Within LDA, NbNiSi (space group F-43m, #216) is found to have an atomic volume of 14.4 Å³ per atom.
Within PBEsol, SnF2 (space group Fm-3m, #225) is found to have an atomic volume of 16.2 Å³ per atom. Measurements on SnF2 (P212121) find a volume of 18.11 Å³/atom (diffraction).
Within PBEsol, YInAlN3 (space group P3m1) is found to have an atomic volume of 11.7 Å³ per atom.
Within LDA, B2NP (space group R3m, #160) is found to have an atomic volume of 8.5 Å³ per atom.